First-principles data

ordered SrHf0.5Ti0.5O3 (I4/m), under uniaxial strain of +1% in the [110] direction by GGA-PBE => average volume per atom 13 Å3/atom
Fe4Ta2O9 (P-3c1), +0.75% biaxial strain in the (0001) plane by GGA-PBE => average volume per atom 11 Å3/atom
MnFePdNi (Pmmm) by SevenNet-l3i5 (machine-learned potential) => bulk modulus B 118 GPa
SnMgO2 (P4/nmm) by PET-OMat-S+D3(BJ) (machine-learned potential) => average volume per atom 14 Å3/atom
rock-salt VC (Fm-3m) by rVV10 => average volume per atom 9 Å3/atom; vs experimental value: volume = 9.14 Å³/atom (diffraction)
ordered Hg0.25Cd0.75S0.75Se0.25 (P3m1) by r²SCAN => bulk modulus B 59 GPa
Cd4SSe2Te (Pm) by PET-MAD-S 1.6 (machine-learned potential) => average volume per atom 29 Å3/atom
CsRbAu2 (P4/mmm) by PET-OMat-S (machine-learned potential) => G_VRH 6.85 GPa, Young's modulus (Voigt–Reuss–Hill average) 17.06 GPa, C11 21.18 GPa, C12 6.22 GPa, C13 6.51 GPa, C33 19.90 GPa
ordered In0.5Al1.5O3 (Cm), -0.75% equibiaxial strain in (100) by GGA-PBEsol => cell length a 12.34 angstrom, unit-cell edge length b 3.024 angstrom, unit-cell parameter c 5.782 angstrom, D_calc 4.603 g cm⁻³, average distance from each atom to its closest neighbor 1.818 angstrom, smallest first-neighbour distance of aluminum 1.748 angstrom
Pb3HfTi2O9 (Cmmm) by GGA-PBEsol (remark: doubtful) => hole effective mass (harmonic mean over directions) 0.465 m0
ordered Hf0.25Zr0.25Ti0.5O2 (Pmm2) by GGA-PBEsol => electron effective mass m* 0.71 m0
TiPtS2Se2 (P2/m), lattice parameters set to ZrPtS2Se2 values by PBE+D3(BJ) => average distance from each atom to its closest neighbor 2.470 angstrom, ⟨dNN⟩ (Ti site, 6-fold coordination) 2.505 angstrom
Pt6InBi (P4/mmm), +0.75% uniaxial strain along [001] by GGA-PBE => average lateral strain -0.302 %
sinoite (Si2N2O), (010) in-plane biaxial strain of +2.4%, no out-of-plane cell relaxation by GGA-PBEsol => computed electronic band gap 4.5 eV
willemite-II Si3N4 (I-43d) by MACE-MPA-0 (machine-learned potential) => bulk modulus B 259 GPa; vs experimental value: Si3N4 (phase not stated): bulk modulus = 235 GPa (ceramic)
CsMnCl3 (R-3m), +3% uniaxial strain along [1-100], other dimensions held by GGA-PBE (remark: not the ground state) => net magnetic moment μ 1.0 μ_B/atom
ordered Hf0.25Zr0.75S2 (Cmmm) by r²SCAN => average volume per atom 20 Å3/atom
4H-SiC by GGA-PBE => computed direct band gap 3.515 eV; vs experimental value: SiC (cubic, F-43m): smallest direct gap = 6.0 eV (300 K)
Mg3Cu2O5 (R-3m) by MACE-MPA-0 (machine-learned potential) => lowest zone-centre optic mode frequency (negative when imaginary) -105.7 cm⁻¹
HfMoO5 (Cm), ordered Cm structure with 71% unlike-atom pairs by PET-MAD-S 1.6 (machine-learned potential) => average volume per atom 14 Å3/atom
BaSrRu2O6 (Amm2), +0.5% biaxial strain in the (010) plane by GGA-PBE => DOS within ~0.2 eV of EF 0.680 states/eV per atom, energy relative to the unstrained structure 0.747 meV per atom, direction-averaged in-plane stress σip (positive for tension) 1.675 GPa
BiPSe4 (Cmcm) by HSE => computed electronic band gap 1.2 eV
L12 Ag3In by GGA-PBE => G_VRH 20.60 GPa, Young's modulus (Voigt–Reuss–Hill average) 56.86 GPa, C11 91.59 GPa, C12 73.08 GPa, C44 34.90 GPa, Poisson's ratio (Voigt–Reuss–Hill average) 0.380; vs experimental value: Ag3In (alloy, P63/mmc): Young's modulus = 82.3 GPa (303 K, nanoindentation)
Re3S4Se2, 2D sheet by r²SCAN => DOS within ~0.2 eV of EF 0.318 states/eV per atom
SrCaScReO6 (F-43m) by GGA-PBEsol => computed electronic band gap 0.0 eV
ordered Hf0.5Ti0.5SiO4 (I-4m2) by LDA (remark: doubtful: it includes the strain energy of another functional's geometry) => E_form -3.5 eV per atom
Ga3BIn (Pm-3m) by GGA-PBE => bulk modulus B 58 GPa
Al3As2Sb (P3m1), +1.5% strain along [0001], no Poisson relaxation by HSE06@PBE => computed electronic band gap 1.3 eV
ordered ZrBr1.5Cl2.5 (P1), +1% equibiaxial strain in (001) by PBE+D3(BJ) => computed direct band gap 3.094 eV
ordered Hf0.5Zr0.5O2 (P-4m2) by B3LYP => computed electronic band gap 6.2 eV
K5AuPSb (P63mc) by PET-MAD-S 1.6+D3(BJ) (machine-learned potential) => E_form -0.6 eV per atom
Sr2MnVO6 (C2/m) by PBE+U => max. atomic spin moment ms 3.770 Bohr magnetons